First-principles data

formula; space group; system; functional; remark; result; observed
SrCaRu2O6; I-42m; -; DFT-LDA; -; atomic volume 11.3 A^3/atom; -
CsCl-type GdAg; -; -; GGA-PBEsol; -; computed E_gap 0.00 eV; -
LiBiI₄; No. 12; -; MACE-MPA-0+D3(BJ) (machine-learned potential); without LO-TO splitting; highest Γ-point phonon frequency 221 cm-1; -
LaMn₂Si₂; No. 139; +3% uniaxial strain along [110]; GGA-PBE; -; "unit-cell parameter a 4.070 Å; length of lattice vector c 10.47 Å; calculated density 5.840 g/cc; mean nearest-neighbor separation 2.546 Å; smallest first-neighbour distance of manganese 2.398 Å; longest Mn bond length in the first coordination shell 2.398 Å"; unstrained LaMn2Si2 (I4/mmm): a = 4.114, c = 10.611 Å (diffraction)
CrMn₅GaGe; No. 38; +3.6% shear strain between [001] and [010]; GGA-PBEsol; doubtful; magnetization M 0.78 μ_B/atom; -
V₄Hf₂C₅; No. 166; -; AM05; doubtful: it includes the strain energy of another functional's geometry; formation energy from the elements -0.57 eV per atom; -
CdSn₂ZnO₄; No. 99; -; AM05; doubtful: it includes the strain energy of another functional's geometry; formation energy from the elements -1.10 eV per atom; -
Be₂Zn₃Se₂Te₃; No. 160; -; r²SCAN; -; atomic volume 23.9 A^3/atom; -
zinc blende cadmium selenide; No. 216; at 2 GPa; GGA-PBEsol; -; computed E_gap 0.51 eV; CdSe (sphalerite, F-43m) at ambient pressure: band gap = 1.7 eV (300 K, direct)
Pb₃HfTi₂O₉; No. 25; -; r²SCAN; doubtful; reciprocal of the direction-averaged inverse hole effective mass 0.545 m_e; -
moissanite-6H (silicon carbide); -; +1% biaxial strain in the (0001) plane; GGA-PBEsol; -; "unit-cell parameter a 3.111 Å; length of lattice vector c 15.08 Å; calculated density 3.159 g/cc; mean nearest-neighbor separation 1.893 Å; smallest first-neighbour distance of carbon 1.891 Å; longest C bond length in the first coordination shell 1.902 Å"; unstrained SiC (6H, P63mc): a = 3.081, c = 15.117 Å, density = 3210 kg/m³ (300 K)
SrBi₂Ni₂O₇; No. 5; -; r²SCAN; -; magnetization M 0.00 μ_B/atom; -